Calculated properties

PBE gives ZrTiN2 in P4/mmm an energy of formation of -1.7 eV/atom.
PBEsol predicts that BST50 in Fm-3m has a volume of 12 Å³/atom.
MACE-MPA-0 (machine-learned potential) gives MgCd4Te5 in Imm2 ((010) in-plane biaxial strain of +2.4%) an energy relative to the unstrained cell of 7.429 meV/atom and a mean in-plane stress, positive in tension of 1.367 GPa.
PBE predicts that GeSi2N4 in P21/m (+4.5% shear strain between [010] and [100]) has a mean electron mass of 0.42 m_e.
PBE gives indium(III) nitride (-2.25% equibiaxial strain in (0001), other strain components zero) an energy relative to the unstrained cell of 15.52 meV/atom and a mean in-plane stress, positive in tension of -7.151 GPa.
SCAN predicts that Li6CSe in P-6m2 has a theoretical band gap of 0.0 eV.
When unstrained Y2O3 (Ia-3) is measured, the band gap is 5.6 eV (approximate). PBE0@PBE gives A-type yttria ((11-20) in-plane biaxial strain of +1%) a theoretical band gap of 6.7 eV.
TPSS gives YScCoNi in Pmc2_1 a density of states within about 0.2 eV of the Fermi level of 0.840 states/eV per atom.
PBE gives AlB2P2As in P3m1 ((10-10) in-plane biaxial strain of +3%) a density of states within about 0.2 eV of the Fermi level of 0.262 states/eV per atom.
Measurements on CaGa2Al2 (I4/mmm) find a volume of 20.16 Å³/atom (diffraction). MACE-MPA-0 (machine-learned potential) predicts that CaGa2Al2 in Imm2 has a volume of 20 Å³/atom.
PET-OMat-S (machine-learned potential) predicts that Nb2W2Mo in Cm ((001) in-plane biaxial strain of +1.5%) has a volume of 17 Å³/atom.
r2SCAN predicts that AuTlGe in P6_3mc (remark: doubtful: it includes the strain energy of another functional's geometry) has an energy of formation of 0.2 eV/atom.
PET-OMat-S (machine-learned potential) gives Be3MgS2Se2 in R3m a lowest optical phonon at the zone centre (negative if imaginary) of 49.94 cm⁻¹.
r2SCAN gives indium bismuthide in Fm-3m a density of states within about 0.2 eV of the Fermi level of 0.620 states/eV per atom and a mean Fermi velocity of 10.92 10⁵ m/s.
rVV10 gives SnPbGe2Se4 in Pm (+2.25% biaxial strain in the (001) plane, other dimensions held) (remark: doubtful) a mean electron mass of 0.34 m_e.
Experiment gives TaN (P6/mmm) a volume of 11.31 Å³/atom (diffraction). PBEsol gives tantalum mononitride in P6_3mc a volume of 13 Å³/atom.